DFT results

HSE run on tetragonal Cd4SrO5 in I4/m, #87 finished: calculated smallest valence-to-conduction band gap at the same k-point = 2.273 eV, harmonic average of the effective mass of holes over crystal directions = 1.278 m₀
revTPSS run on orthorhombic potassium niobium oxide in Amm2, #38, (001) in-plane biaxial strain of -2.4% finished: average volume per atom = 12.8 Å³/atom [experiment: unstrained KNbO3 (Amm2): volume 12.94 Å³/atom (diffraction)]